Simulation summary

crystal, space group, case, method, remark, result, experiment
Ta2C, R-3m, -, r2SCAN meta-GGA, -, D(E) averaged from about 0.2 eV below to about 0.2 eV above E_F 0.578 states/eV per atom; average Fermi velocity 3.834 10⁵ m/s, -
VTa2NbN4, P3m1, at 3 gigapascals, GGA-PBE, -, D(E) averaged from about 0.2 eV below to about 0.2 eV above E_F 0.352 states/eV per atom, -
YInN2, R-3m, on the lattice of ScInN2, rev-vdW-DF2, -, hole effective mass m_h* harmonically averaged over directions 0.402 m_e, -
LiNbO2, P63/mmc, -, AM05, -, calculated band gap 1.66 eV, -
InBNSb, P3m1, under biaxial strain of +2.4% in the (0001) plane, vdW-DF-C09, without LO-TO splitting, top zone-centre optical mode 830 cm⁻¹, -
CdIn2Se2Te2, C2, "uniaxially strained by +3% along [100], zero transverse strain", PBEsol+D3(BJ), -, calculated lowest direct band-gap energy E_dir 0.715 eV, -
InGaSb2, Ima2, -, GGA-PBEsol, doubtful: it includes the strain energy of another functional's geometry, energy relative to the P-4m2 ordering 2.824 meV per atom, -
SnSi5C4Ge2, P3m1, under biaxial strain of +1.5% in the (10-10) plane, PET-MAD-S 1.6 (machine-learned potential), -, cell volume per atom 14.6 Å³ per atom, -
CdZn3S4, P-43m, on the lattice of CdZn3Se4, r2SCAN0, -, calculated lowest direct band-gap energy E_dir 3.413 eV, "Cd0.25Zn0.75S (alloy, P63mc): band gap = 3.2 eV (film, optical absorption)"
Ba4Zr3SnO12, P4/mmm, -, rigid-ion Morse (force field), without LO-TO splitting, top zone-centre optical mode 829 cm⁻¹, -
Ni2GeSi, P2_1/m, -, GGA-PBEsol, -, shortest center-to-vertex distance in the Si coordination polyhedron 2.265 Å; longest Si–neighbour distance in the first coordination sphere 2.384 Å, -
W3MoSe8, Pmm2, at 3 GPa, PBE+D3(BJ), -, cell volume per atom 18.9 Å³ per atom, -
Pb4SiC3, P3m1, -, GGA-PBE, -, calculated band gap 0.00 eV, -
MoTeSe, -, sheet, GGA-PBE, -, work function φ 4.28 eV, -
4H-Ag, -, P63/mmc starting geometry, GGA-PBEsol, -, v_t (polycrystal) 1.808 km/s; Θ_D (elastic) 237.6 K, "Ag (Fm-3m): transverse speed of sound = 1600 m/s, or 1.6 km/s; Ag (phase not stated): Debye temperature = 215 K (35 to 873 K, calorimetric, mean value fitted over temperature range)"
ZrMoO6, Pmm2, under biaxial strain of -3% in the (100) plane, RPBE, -, D(E) averaged from about 0.2 eV below to about 0.2 eV above E_F 0.946 states/eV per atom, -
Li4AgCl5, R-3m, -, GGA-PBE, -, unit cell dimension a 3.691 Å; length of lattice vector c 46.07 Å; calculated density 2.868 g cm⁻³; average distance from each atom to its closest neighbor 2.606 Å; shortest center-to-vertex distance in the Li coordination polyhedron 2.580 Å; longest Li–neighbour distance in the first coordination sphere 2.593 Å, -
W2TiRuO8, P2/m, -, GGA-PBEsol, -, cell volume per atom 10.7 Å³ per atom, -
InGa3Se3S, P3m1, -1.6% biaxial strain in the (0001) plane, SevenNet-l3i5+D3(BJ) (machine-learned potential), -, strain-induced change in total energy 4.210 meV per atom; ⟨σ_∥⟩ (tension positive) -1.710 GPa, -
Mg2CdZnO4, Pm, -, GW (G₀W₀@PBE), -, calculated lowest direct band-gap energy E_dir 2.458 eV, -
scheelite-type KTcO4, -, at 6 gigapascals, r2SCAN meta-GGA, -, lowest zone-center optical phonon frequency (negative if imaginary) 82.04 cm⁻¹, -
CaFe6Bi2, P3m1, -, GGA-PBE, -, cell volume per atom 16.8 Å³ per atom, -
TlGaSSe, P-6m2, -, PET-OMAD-S+D3(BJ) (machine-learned potential), -, cell volume per atom 24.2 Å³ per atom, -
Ga2AlN3, P3m1, at 4 GPa, GGA-PBEsol, -, calculated band gap 2.47 eV, "Ga2AlN3 (alloy, P63mc): band gap = 4.09 eV (film, photoluminescence peak)"
YNbO4, P-4m2, at 1.5 GPa, DFT-LDA, -, cell volume per atom 10.8 Å³ per atom, YNbO4 (C2/c) at ambient pressure: volume = 12.36 Å³/atom (diffraction)
Al6As, R-3m, -, PW91, doubtful: it includes the strain energy of another functional's geometry, ΔH_f 0.10 eV/atom, -
IrSb3, Im-3, -1.6% uniaxial strain along [111], r2SCAN meta-GGA, -, strain-induced change in total energy 3.085 meV per atom; σ_uniaxial (tensile > 0) -2.433 GPa, -
Ge2V3O8, P21/c, -, r2SCAN meta-GGA, -, maximum atom-resolved spin moment 2.450 Bohr magnetons, -
SrLi4CTe, R3m, at 9 GPa, GGA-PBE, -, lowest zone-center optical phonon frequency (negative if imaginary) 87.81 cm⁻¹, -
Al4SbPAs2, Pm, +0.75% uniaxial deformation along [001], GFN1-xTB (tight binding), without LO-TO splitting, top zone-centre optical mode 410 cm⁻¹, -
ZrWSi, P-62m, -, r2SCAN meta-GGA, -, D(E) averaged from about 0.2 eV below to about 0.2 eV above E_F 0.947 states/eV per atom, -
Fe2CoNi, P4/mmm, -, GGA-PBEsol, -, D(E) averaged from about 0.4 eV below to about 0.4 eV above E_F 1.079 states/eV per atom; spin polarization P close to the Fermi level -68.49 %; maximum atom-resolved spin moment 2.720 Bohr magnetons, -